Simulation summary

When T2-Al$_{2}$MgC$_{2}$ (+2% uniaxial strain along [11-20]) is calculated with PBE, the computed E$_{g}$ (direct) is 2.723 eV.

We ran PBEsol on vacancy-ordered double perovskite Rb2TeBr6 (Fm-3m) and found that its computed E$_{g}$ (direct) is 2.128 eV.

We ran PBEsol on ZB indium phosphide (-1.5% biaxial strain in the (001) plane) and found that its computed E$_{g}$ (direct) is 0.575 eV. Experimentally, unstrained InP (F-43m) has a band gap of 1.42 eV.

We ran GW (G₀W₀@PBEsol) on cubic gallium phosphide (GaP) (F-43m, cubic) (on the lattice of GaAs) and found that its computed E$_{g}$ (direct) is 1.601 eV. Experimentally, unstrained GaP (F-43m) has a smallest direct gap of 2.9 eV (extrapolated to 0 K, photoconductivity).

When tetragonal InBN$_{2}$ (P-4m2, tetragonal) (+1% biaxial strain in the (110) plane) is calculated with PW91, the computed E$_{g}$ (direct) is 0.724 eV.

When BaMg2As2 (P-3m1) (on the lattice of BaMg2Sb2) is calculated with GW (G₀W₀@PBEsol), the computed E$_{g}$ (direct) is 1.383 eV.

When TiOS (P213) (on the lattice of ZrOS) is calculated with LDA, the computed E$_{g}$ (direct) is 1.721 eV.

We ran PBE0 on stishovite (SiO2) (P42/mnm) and found that its computed E$_{g}$ (direct) is 8.019 eV. In experiments on SiO2 (P42/mnm), the optical gap is 8.75 eV (single crystal, 290 K, optical absorption threshold).

When orthorhombic Si$_{2}$As$_{2}$O (Cmc2$_{1}$, orthorhombic) is calculated with PBE+D3, the computed E$_{g}$ (direct) is 1.301 eV.

When layered lithium cobalt oxide (-1.5% biaxial strain in the (0001) plane) is calculated with mBJ, the computed E$_{g}$ (direct) is 3.997 eV.

We ran PBE0 on 3C-silicon carbide (F-43m, cubic) (+1.8% shear strain between [001] and [110]) and found that its computed E$_{g}$ (direct) is 6.366 eV. In the lab, unstrained SiC (3C, F-43m) shows a smallest direct gap of 6.0 eV (298 K).

When MgCd2S3 (I-4m2) is calculated with HSE06@PBE, the computed E$_{g}$ (direct) is 2.693 eV.

When antifluorite Na2S (Fm-3m) (-1% biaxial strain in the (001) plane) is calculated with PBEsol, the computed E$_{g}$ (direct) is 2.466 eV.

When rock-salt cesium fluoride is calculated with PBE, the computed E$_{g}$ (direct) is 5.590 eV.

When Na2O (Fm-3m) (at 15 GPa) is calculated with GW (G₀W₀@PBEsol), the computed E$_{g}$ (direct) is 5.007 eV.

When half-Heusler lithium zinc phosphide (-1.5% uniaxial strain along [001]) is calculated with PBE0, the computed E$_{g}$ (direct) is 3.113 eV.